Computed values

When MgPdIn5 (space group P4/mmm) is calculated with r²SCAN, the atomic volume is 23.1 Å³/atom. We ran r²SCAN+U on Na2MnPd2O6 (space group C2/m) and found that its atomic volume is 12.1 Å³/atom. We ran r²SCAN+rVV10 on La4Sb2N2S (space group C2/m) and found that its atomic volume is 27.1 Å³/atom. We ran r²SCAN on TiNb2Si6 (space group C222) and found that its atomic volume is 14.4 Å³/atom. We ran r²SCAN on Ba2PdZn3 (space group Fmmm) and found that its atomic volume is 27.4 Å³/atom. We ran r²SCAN on Pt2TlSn (space group Pmmn) and found that its atomic volume is 21.0 Å³/atom. When V4Fe3Ru2 (space group P-3m1) is calculated with r²SCAN, the atomic volume is 12.8 Å³/atom. We ran r²SCAN+rVV10 on SbSe (space group Imm2) and found that its atomic volume is 29.4 Å³/atom. We ran r²SCAN on Gd2Cu2Cd (space group P4/mbm) and found that its atomic volume is 21.5 Å³/atom. We ran r²SCAN on Cu9Zn2Ge (space group P4/mmm) and found that its atomic volume is 12.1 Å³/atom. We ran r²SCAN on CaYCu10 (space group Pmmm) and found that its atomic volume is 14.6 Å³/atom. When VPd2Cu2 (space group C2/m) is calculated with r²SCAN, the atomic volume is 13.3 Å³/atom. When Cu5ZnSi (space group Cmcm) is calculated with r²SCAN, the atomic volume is 12.3 Å³/atom. We ran r²SCAN+rVV10 on K2UBr6 (space group P-31m) and found that its atomic volume is 38.6 Å³/atom. When C13H10CuN2O4 (space group P2_1) is calculated with r²SCAN+rVV10, the atomic volume is 9.5 Å³/atom. We ran r²SCAN on NiRh4Pd (space group P4/mmm) and found that its atomic volume is 13.5 Å³/atom. When Sc5AlSb2 (space group I4/mcm) is calculated with r²SCAN, the atomic volume is 22.3 Å³/atom. When Sr2GaCmO5 (space group Fmmm) is calculated with r²SCAN, the atomic volume is 14.2 Å³/atom. We ran r²SCAN on Ba3LaAl2O8 (space group P2/c) and found that its atomic volume is 16.7 Å³/atom. When ordered Sr0.5Ca3.5Mn3FeO12 (space group Amm2) is calculated with r²SCAN+U, the atomic volume is 10.5 Å³/atom. We ran r²SCAN on Zr2Au3Zn3 (space group R3m) and found that its atomic volume is 17.4 Å³/atom. When Rb2PaPuO6 (space group P4/mmm) is calculated with r²SCAN, the atomic volume is 16.3 Å³/atom. When BaSrPdZn (space group R3m) is calculated with r²SCAN+rVV10, the atomic volume is 34.9 Å³/atom. When Tl3Ac2NpTe6 (space group C2/m) is calculated with r²SCAN+rVV10, the atomic volume is 38.4 Å³/atom. When Sc5Ni4Au (space group P4/mmm) is calculated with r²SCAN, the atomic volume is 16.3 Å³/atom. When WRh2Ir (space group Amm2) is calculated with r²SCAN, the atomic volume is 14.2 Å³/atom. When Tl2CaNpS4 (space group P2/m) is calculated with r²SCAN+rVV10, the atomic volume is 26.2 Å³/atom. We ran r²SCAN+rVV10 on C8H20N2O9 (space group C2/c) and found that its atomic volume is 8.7 Å³/atom. In the lab, it shows a volume of 9.10 Å³/atom (86 K, diffraction). When Co2PdSe4 (space group C2/m) is calculated with r²SCAN, the atomic volume is 17.7 Å³/atom. When Ta7Se12 (space group C2/m) is calculated with r²SCAN+rVV10, the atomic volume is 21.1 Å³/atom. When Hf2NbAg (space group P4/mmm) is calculated with r²SCAN, the atomic volume is 19.8 Å³/atom. We ran r²SCAN on HfTi2Pd4As4 (space group Pm) and found that its atomic volume is 17.2 Å³/atom.